{"compound": "CuYSi", "space_group": "P4/nmm, #129", "method": "DFT-r2SCAN", "mean atomic volume [Å³ per atom]": 18.3, "measured": "CuYSi (P63/mmc): volume 18.49 Å³/atom (diffraction)"}
{"compound": "TiFeNi2", "space_group": "I4/mmm", "method": "DFT-PBEsol", "remark": "without LO-TO splitting", "highest Γ-point phonon frequency [cm⁻¹]": 289}
{"compound": "Ge3SiC2", "space_group": "Cm", "method": "PET-OMat-S (machine-learned potential)", "mean atomic volume [Å³ per atom]": 15.1}
{"compound": "cubic TiF3", "method": "MACE-MPA-0 (machine-learned potential)", "G_Hill [GPa]": 35.13, "Hill-averaged Young's modulus [GPa]": 93.80, "elastic stiffness constant C11 [GPa]": 215.8, "elastic stiffness constant C12 [GPa]": 34.15, "elastic stiffness constant C44 [GPa]": 16.24, "νH": 0.335}
{"compound": "Ru3MoN2", "space_group": "P3m1", "method": "DFT-r2SCAN", "mean atomic volume [Å³ per atom]": 11.3}
{"compound": "CdAgCsS2", "space_group": "I-4m2, #119", "method": "mTASK", "median of the optical transition energies [eV]": 7.758}
{"compound": "Pt2Li7", "space_group": "P-31m, #162", "method": "MACE-MPA-0 (machine-learned potential)", "mean atomic volume [Å³ per atom]": 15.8}
{"compound": "ZnTiN2", "space_group": "I-42d", "method": "DFT-HSE06", "theoretical energy gap [eV]": 2.74}
{"compound": "AlPt2Ti", "space_group": "P4/mmm, #123", "method": "DFT-r2SCAN", "remark": "without LO-TO splitting", "highest Γ-point phonon frequency [cm⁻¹]": 341}
{"compound": "NiAg8", "space_group": "I4/mmm", "system": "+2.25% shear strain between [001] and [100]", "method": "SCAN", "remark": "doubtful: the k-mesh, or the interpolation on it, may be too coarse", "mean density of states in a window of roughly ±0.2 eV centred on EF [states/eV per atom]": 0.319}
{"compound": "NbNaSe2", "space_group": "P-6m2, #187", "method": "MACE-MPA-0 (machine-learned potential)", "lowest ω_opt(Γ) (< 0 if imaginary) [cm⁻¹]": 125.4}
{"compound": "In3AsSb2", "space_group": "P-3m1", "system": "P3m1 order with 17% unlike pairs", "method": "MS-PBEl", "remark": "doubtful: it includes the strain energy of another functional's geometry", "E_f [eV/atom]": -0.01}
{"compound": "BF2", "space_group": "P4_2/mnm, #136", "method": "rev-vdW-DF2", "reflectance (589 nm) [%]": 5.427, "refractive index at a wavelength of 589 nm": 1.336, "optical extinction coefficient at a wavelength of 589 nm": 0.440, "refractive index at a wavelength of 193 nm": 1.387, "optical extinction coefficient at a wavelength of 193 nm": 0.198}
{"compound": "Pb2AgCu3Te6", "space_group": "P1, #1", "system": "+3% strain applied along the [001] axis", "method": "DFT-PBEsol", "mean density of states in a window of roughly ±0.4 eV centred on EF [states/eV per atom]": 0.541, "energy difference ΔE with respect to the unstrained lattice [meV/atom]": 3.145, "σ_uniaxial (tensile > 0) [GPa]": 1.039}
{"compound": "LiCdInSe3", "space_group": "Cm", "method": "HSEsol", "CBM effective mass [m_0]": 0.17}
{"compound": "TiO", "space_group": "Fm-3m", "method": "DFT-PBEsol", "incompressibility [GPa]": 252}
{"compound": "NiPt5Fe6", "space_group": "Immm, #71", "method": "BEEF-vdW", "net magnetic moment μ [μ_B/atom]": 1.61}
{"compound": "CoFe4Mn3", "space_group": "P2/m, #10", "system": "P = 20 GPa", "method": "DFT-PBEsol", "mean density of states in a window of roughly ±0.2 eV centred on EF [states/eV per atom]": 1.522, "spin polarisation in the vicinity of the Fermi level [%]": 19.90, "maximum local spin moment [μ_B]": 1.967}
{"compound": "Al5Ni3PtCo", "space_group": "I4mm, #107", "system": "(001)-plane biaxial strain: +1.5%", "method": "DFT-r2SCAN", "mean density of states in a window of roughly ±0.4 eV centred on EF [states/eV per atom]": 0.496, "energy difference ΔE with respect to the unstrained lattice [meV/atom]": 2.063, "mean biaxial stress (tension positive) [GPa]": 1.447}
{"compound": "Zn5Hg3S6Te2", "space_group": "P3m1, #156", "method": "DFT-PBEsol", "remark": "without LO-TO splitting", "highest Γ-point phonon frequency [cm⁻¹]": 327}
{"compound": "Al5Ti3Pt2", "space_group": "P4/mmm, #123", "method": "DFT-PBEsol", "E_f [eV/atom]": -0.65}
{"compound": "NbOBrI2", "space_group": "C2/m", "system": "-1% biaxial strain in the (010) plane", "method": "HSE06+D3(BJ)", "theoretical energy gap [eV]": 1.43}
{"compound": "Al6Co5Pt", "space_group": "Cmmm, #65", "system": "P = 8 GPa", "method": "SOGGA", "mean atomic volume [Å³ per atom]": 11.3}
{"compound": "Cu3Au5", "space_group": "I4mm, #107", "system": "P = 2 GPa", "method": "HSE03", "mean density of states in a window of roughly ±0.2 eV centred on EF [states/eV per atom]": 0.246}
{"compound": "Sn3Ge7Pb6", "space_group": "R3m, #160", "method": "DFT-PBEsol", "E_f [eV/atom]": 0.22}
{"compound": "Li3AgI4", "space_group": "Amm2", "method": "DFT-HSE06", "theoretical energy gap [eV]": 3.96}
{"compound": "In5CuS4Se4", "space_group": "P-42m, #111", "method": "SevenNet-0 (machine-learned potential)", "mean atomic volume [Å³ per atom]": 27.4}
{"compound": "karrooite (Ti2MgO5)", "space_group": "Cmcm, #63", "system": "(010)-plane biaxial strain: -1.6%", "method": "DFT-r2SCAN", "hole conductivity effective mass (directional harmonic mean) [m_0]": 1.026, "energy difference ΔE with respect to the unstrained lattice [meV/atom]": 6.074, "mean biaxial stress (tension positive) [GPa]": -5.131}
{"compound": "BiSn2AsSe5", "space_group": "Cmc2_1, #36", "method": "r2SCAN-L", "E_f [eV/atom]": -0.24}
{"compound": "SnZn6SiNF", "space_group": "F-43m, #216", "method": "DFT-HSE06", "E_f [eV/atom]": 0.17}
{"compound": "Cr3Nb5", "space_group": "P4/mmm, #123", "method": "PET-OMat-S (machine-learned potential)", "remark": "without LO-TO splitting", "highest Γ-point phonon frequency [cm⁻¹]": 276}
{"compound": "Al3Zr2Hf2", "space_group": "P6/mmm, #191", "system": "(0001)-plane biaxial strain: -1%", "method": "DFT-PBEsol", "mean atomic volume [Å³ per atom]": 18.8}